Calculated properties

Formula, Space group, Case, experiment, Functional, Remark, Result
monoclinic RuLu₂LiO₆, #14, -2.4% [010] uniaxial strain, -, DFT (PBEsol), -, maximum local spin moment 1.621 μ_B; E(ε) − E(0) 3.299 meV atom⁻¹; stress along the uniaxial loading direction (positive for tension) -4.077 GPa
K2VCl3F, Immm, -, -, DFT-LDA, not the ground state, maximum local spin moment 2.993 μ_B
tetragonal UNI, #129, -, -, LDA (VWN), -, maximum local spin moment 1.794 μ_B
rhombohedral OsFrF₆, #166, -, -, MS0, -, maximum local spin moment 2.261 μ_B
LiFeO2, C2/m, -, "LiFeO2 (tetragonal, I41/amd): ordered moment = 4.5 μB (for Fe, 77 K)", HSE06 hybrid DFT, -, maximum local spin moment 4.159 μ_B
rhombohedral V₃AlO₆, #146, -, -, HSE06 hybrid DFT, not the ground state, maximum local spin moment 1.669 μ_B
triclinic CrCaBr₅Cl, #1, -, -, r2SCAN meta-GGA, -, maximum local spin moment 2.765 μ_B
cubic AlCoMn₂, #216, -, -, r2SCAN meta-GGA, "doubtful: the run may have ended in a false, metastable or unconverged electronic or spin state", maximum local spin moment 3.664 μ_B
cubic CuMoFr₂I₆, #225, -, -, BEEF-vdW, not the ground state, maximum local spin moment 2.553 μ_B
monoclinic Mn₂As₂O₇, #12, -, -, TASK, not the ground state, maximum local spin moment 4.643 μ_B
monoclinic OsHCl₆, #12, under an applied pressure of 2 GPa, -, r²SCAN0, -, maximum local spin moment 2.109 μ_B
trigonal MoNaCsCl₆, #149, "biaxial ε_∥ = -2.4%, (0001) plane", -, r2SCAN meta-GGA, -, maximum local spin moment 1.518 μ_B; E(ε) − E(0) 2.552 meV atom⁻¹; mean in-plane stress σ_∥ (positive = tensile) -0.514 GPa
VGaF6, R-3, +2.25% biaxial strain in the (0001) plane, -, DFT-LDA, doubtful: it relaxed to a cell whose proportions differ from the given one's by over 8%, maximum local spin moment 1.800 μ_B; E(ε) − E(0) 2.560 meV atom⁻¹; mean in-plane stress σ_∥ (positive = tensile) 1.619 GPa
trigonal Mn₃Mg₃Se₄Te₂, #156, -, -, AM05+U+SOC, not the ground state, maximum local spin moment 4.624 μ_B; maximum absolute local orbital moment 0.012 μ_B
orthorhombic Au₂TiSc, #51, -, -, DFT (PBEsol), doubtful, maximum local spin moment 0.349 μ_B
MnFeCoSi, F-43m, -, "ordered moment = 2.22 μB (polycrystal, for Mn, 295 K, XMCD sum rules)", PBEsol+SOC, -, maximum local spin moment 2.577 μ_B; maximum absolute local orbital moment 0.018 μ_B
monoclinic PuCs₂BrCl₅, #8, -, -, HSE06+SOC, -, maximum local spin moment 3.651 μ_B; maximum absolute local orbital moment 4.169 μ_B
trigonal Ce₂O₂Te, #164, -, -, r2SCAN meta-GGA, -, maximum local spin moment 0.954 μ_B
rhombohedral RhSrCl₆, #166, -, -, DFT (PBEsol), -, maximum local spin moment 0.526 μ_B
trigonal CuSrLiF₆, #149, +2.25% [11̄00] uniaxial strain, -, r2SCAN meta-GGA, -, maximum local spin moment 1.237 μ_B; E(ε) − E(0) 1.108 meV atom⁻¹; stress along the uniaxial loading direction (positive for tension) 1.208 GPa
Cu2SiO4, I-42d, "+1.6% biaxial strain in the (001) plane, other dimensions held", -, HSE03, -, maximum local spin moment 0.805 μ_B; E(ε) − E(0) 6.311 meV atom⁻¹; mean in-plane stress σ_∥ (positive = tensile) 5.373 GPa
trigonal VZrI₆, #162, under an applied pressure of 2 GPa, -, rVV10, not the ground state, maximum local spin moment 2.325 μ_B
trigonal MnLaSbO₆, #149, -, -, mBJ, -, maximum local spin moment 2.565 μ_B
GdTaO4, P2/c, -, -, HSE06 hybrid DFT, -, maximum local spin moment 6.940 μ_B
VInF3, Pm-3m, -3% biaxial strain in the (111) plane, -, rMS-RPBEl, -, maximum local spin moment 2.672 μ_B; E(ε) − E(0) 6.148 meV atom⁻¹; mean in-plane stress σ_∥ (positive = tensile) -2.052 GPa
Mg2EuAs2, P-3m1, -0.5% biaxial strain in the (0001) plane, -, HSE06 hybrid DFT, -, maximum local spin moment 6.968 μ_B; E(ε) − E(0) 0.479 meV atom⁻¹; mean in-plane stress σ_∥ (positive = tensile) -0.627 GPa
orthorhombic Mn₂CaO₅, #59, -, -, SOGGA, -, maximum local spin moment 2.496 μ_B
tetragonal MnCs₂F₅, #123, -, -, PBEsol+U, -, maximum local spin moment 3.783 μ_B
V2S3Te, P3m1, on the lattice of Ge2S3Te, -, HSE12s, -, maximum local spin moment 1.771 μ_B
A-type Gd₂O₃, -, [11̄00]–[0001] shear strain: +2.25%, -, DD-r²SCANH, -, maximum local spin moment 6.936 μ_B
perovskite ScGdO₃, -, +3% [100] uniaxial strain, -, DFT (PBEsol), -, maximum local spin moment 6.851 μ_B; E(ε) − E(0) 7.987 meV atom⁻¹; stress along the uniaxial loading direction (positive for tension) 6.971 GPa
ilmenite-type NiMnO₃, -, "biaxial ε_∥ = -1%, (0001) plane", "unstrained NiMnO3 (R-3): ordered moment = 2.2 μB (for Mn, neutron diffraction)", MGGAC, -, maximum local spin moment 2.727 μ_B